Crystal & Symmetry & System & experiment & Functional & Remark & Result \\
\hline
alpha-sodium disulfide & - & at a pressure of 1 GPa & - & DFT-PBE & - & calculated energy band gap 0.85 eV \\
1T-zirconium diselenide & - & in the unit cell of SnSe2 & - & SevenNet-l3i5+D3(BJ) (machine-learned potential) & - & stiffness matrix element C44 9.23 GPa; ν_H 0.227 \\
SiGe7 & P-43m, No. 215 & - & - & DFT (LDA) & - & atomic volume 21.5 A^3/atom \\
WO3 & Pm-3m & - & formation enthalpy -843 kJ/mol (ReO3 type) & revPBE & doubtful: it includes the strain energy of another functional's geometry & formation energy per atom -1.97 eV/atom \\
Gd2AgGa2Al5 & P4mm, No. 99 & - & - & PBE+U & - & unit-cell parameter a 4.280 angstrom; lattice parameter c 11.08 angstrom \\
ZrTi2N3 & P-3m1, No. 164 & ε_biax = +3% in the (0001) plane & - & DFT-PBEsol & - & ε_zz (z normal to the (0001) plane) -2.267 % \\
Bi3Fe2AlO9 & Cmmm, No. 65 & - & - & DFT-r2SCAN & - & electronic density of states near the Fermi level (within about 0.4 eV) 0.273 states/eV per atom; spin polarisation near the Fermi level -27.41 %; highest spin moment of any atom 3.587 Bohr magnetons \\
Ru2GeSi & P2_1, No. 4 & uniaxially strained by +4.5% along [100], zero transverse strain & - & DFT-PBEsol & - & average nearest-neighbor distance ⟨d_NN⟩ 2.424 angstrom; minimum first-shell distance around Ge 2.450 angstrom; maximum first-shell bond length around germanium 3.054 angstrom \\
Zr5SiN8 & R-3m, No. 166 & - & - & PET-OMat-S (machine-learned potential) & - & stiffness matrix element C44 59.36 GPa; ν_H 0.325; longitudinal wave speed c_L in a polycrystal 7.332 km s⁻¹; transverse elastic wave velocity in the polycrystal 3.732 km s⁻¹; θ_D from elastic constants 531.5 K \\
MoCrO5S & Pm & - & - & r2SCAN+rVV10 & - & calculated E_g^dir 1.448 eV \\
Eu2CrMnBi4 & Imm2, No. 44 & - & - & PET-OMat-S (machine-learned potential) & without LO-TO splitting & ω_max(Γ) 163 1/cm \\
thortveitite-type indium disilicate & - & - & volume 11.89 Å³/atom (300 K, diffraction) & PET-MAD-S 1.6 (machine-learned potential) & - & atomic volume 12.0 A^3/atom \\
Ru5Co & P-6m2, No. 187 & - & - & TPSS & - & electronic density of states near the Fermi level (within about 0.2 eV) 0.883 states/eV per atom; spin polarisation near the Fermi level -3.45 %; highest spin moment of any atom 1.192 Bohr magnetons \\
CdHgSTe & P3m1, No. 156 & +1.2% axial strain in the [0001] direction & - & MACE-MPA-0 (machine-learned potential) & - & atomic volume 31.8 A^3/atom \\
Sr2HfTiO6 & I4/m, No. 87 & - & - & DFT-PBEsol & doubtful & electron effective mass m* 0.77 m0 \\
L10 ZnPd & - & - & a = 2.899, c = 3.346 Å (diffraction) & DFT-PBE & - & average nearest-neighbor distance ⟨d_NN⟩ 2.671 angstrom; unit-cell parameter a 2.899 angstrom; lattice parameter c 3.424 angstrom; mean distance d_avg of the 12 nearest atoms from the Zn site 2.747 angstrom \\
Fe2Pt3Ni3 & Pmmm, No. 47 & - & - & DFT-r2SCAN & - & magnetization M 1.28 Bohr magnetons per atom \\
Ga4Al2P3As3 & P3m1, No. 156 & - & - & SevenNet-l3i5 (machine-learned potential) & - & atomic volume 22.2 A^3/atom \\
Pb5C3Ge2 & P3m1, No. 156 & at a pressure of 0.5 GPa & - & optB86b-vdW & - & calculated energy band gap 0.00 eV \\
vanadium disulfide (VS2) & - & sheet & - & DFT-r2SCAN & without LO-TO splitting & ω_max(Γ) 445 1/cm \\
NaBa3BiO6 & R-3c, No. 167 & -1% axial strain in the [1-100] direction & - & DFT (LDA) & - & lattice parameter c 12.03 angstrom; density 6.716 g/cm³; average nearest-neighbor distance ⟨d_NN⟩ 2.281 angstrom; minimum first-shell distance around Na 2.450 angstrom; maximum first-shell bond length around sodium 2.467 angstrom; avg. transverse strain ε_T 0.310 % \\
theta-Ni2Si & P63/mmc & - & - & DFT-r2SCAN & - & electronic density of states near the Fermi level (within about 0.2 eV) 0.537 states/eV per atom \\
CdZnS2 & P3m1, No. 156 & at a pressure of 6 GPa & - & r2SCAN+SOC & - & orientationally averaged effective hole mass (harmonic average) 0.587 m0 \\
LuYO3 & P3m1, No. 156 & in the unit cell of LaYO3 & - & DFT-PBE & - & mean distance d_avg of the 7 nearest atoms from the Lu site 2.470 angstrom \\
VFe3N & P4/mmm & - & - & DFT (LDA) & doubtful & formation energy per atom -0.41 eV/atom \\
CsPbF2I & Pmmm & - & - & TPSS & - & calculated energy band gap 3.17 eV \\
Y2GaN3 & I4/mmm, No. 139 & - & - & PET-OMat-S (machine-learned potential) & - & stiffness matrix element C44 101.6 GPa \\
CoBN2 & P-6m2, No. 187 & - & - & DFT (LDA) & doubtful: it relaxed to a cell whose proportions differ from the given one's by over 8% & atomic volume 9.8 A^3/atom \\
α-germanium selenide & Pnma, No. 62 & - & volume 22.91 Å³/atom (diffraction) & rVV10 & - & atomic volume 25.0 A^3/atom \\
Tc2Al & I4/mmm, No. 139 & -1.5% axial strain in the [001] direction & - & DFT-r2SCAN & without LO-TO splitting & ω_max(Γ) 354 1/cm \\
K2NaCl3 & P-3m1, No. 164 & ε_biax = -1.2% in the (0001) plane & - & DFT-PBE & without LO-TO splitting & ω_max(Γ) 202 1/cm \\
Co3Ag3Sn2 & R3m, No. 160 & - & - & DFT-PBE & - & atomic volume 16.7 A^3/atom \\